First-principles data

CoFe2O4 in Imma
functional: revPBE
average volume per atom: 10.6 Å^3/atom

a-Bi12.5La1.8Te21.4O64.3
functional: r²SCAN
remark: a learned potential made the glass
ε(0): 25.381

silver indium tungsten oxide in P2/c
functional: GW (G₀W₀@r2SCAN)
theoretical direct band gap: 4.10 eV
theoretical band gap in the presence of spin-orbit coupling: 3.96 eV
theoretical smallest same-k valence-to-conduction gap with SOC: 4.01 eV
lab value: AgInW2O8 (P2/c): band gap = 3.12 eV (nanostructure, UV-vis diffuse reflectance)

Ba4Fe2S4I5 in I4/m
functional: r²SCAN
Weiss temperature θW: -613 K

MgNi9Ge2 in P4/mmm
functional: r2SCAN + spin-orbit coupling
MAE/V: 0.054 MJ/m³
magnetic anisotropy energy (MAE): 0.0092 meV per magnetic atom

Cs2KU2S7 in Cmcm
functional: r2SCAN+rVV10
cohesive energy: 4.55 eV atom⁻¹
density: 4.53 g/cm3

Zn3BeSe4 in I-42m
functional: r²SCAN
polaron mass for holes: 0.74 m0

Ba2TaO4 in C2/m
functional: r2SCAN+rVV10
cohesive energy: 6.51 eV atom⁻¹
N(EF): 0.11 per eV per atom
unrenormalised electronic heat capacity coefficient: 1.82 mJ/(mol K²)
density: 5.79 g/cm3
spin-orbit-corrected formation energy per atom: -3.054 eV atom⁻¹

beta-copper divanadate in C2/c
functional: r²SCAN
square root of the a-axis mean-square displacement of O at 298 K: 0.138 angstrom
u_rms(O) along b at 298 K: 0.105 angstrom
square root of the c-axis mean-square displacement (MSD) of O at 298 K: 0.106 angstrom

HfPt8 in I4/mmm
functional: r²SCAN
EFG Vzz (Hf): -2.23 ×10²¹ V/m²
magnitude of the Hf quadrupole coupling constant: 182 MHz
highest nuclear quadrupole resonance frequency of hafnium: 39.0 MHz

PtAg5 in Cmmm
functional: r²SCAN
EFG Vzz (Pt): -1.10 ×10²¹ V/m²
Pt quadrupolar asymmetry parameter ηQ: 0.78

filled skutterudite LaOs4As12
functional: r²SCAN
EFG Vzz (Os): 13.4 ×10²¹ V/m²
Os quadrupolar asymmetry parameter ηQ: 0.00
magnitude of the Os quadrupole coupling constant: 279 MHz
highest nuclear quadrupole resonance frequency of osmium: 140 MHz

BaHf(BO3)2 in R-3c, Al at the Hf position, optimal growth conditions for forming the defect
functional: r2SCAN with HSE06 band edges
remark: further charges may be stable
defect formation energy ΔHD,q (q = 0, EF = EV): 1.47 eV
defect formation energy ΔHD,q (q = -1, EF = EV): 2.99 eV

Ca3La2Pt2 in C2/m
functional: r²SCAN
net magnetization: 0.00 μB/atom

Sr2IrC in I-42d
functional: r²SCAN
Fermi-level DOS including spin-orbit effects: 0.34 per eV per atom

Hf3Rh2Au3 in P-62m
functional: r²SCAN
EFG Vzz (Au): 31.2 ×10²¹ V/m²
Au quadrupolar asymmetry parameter ηQ: 0.21
magnitude of the Au quadrupole coupling constant: 412 MHz
highest nuclear quadrupole resonance frequency of gold: 208 MHz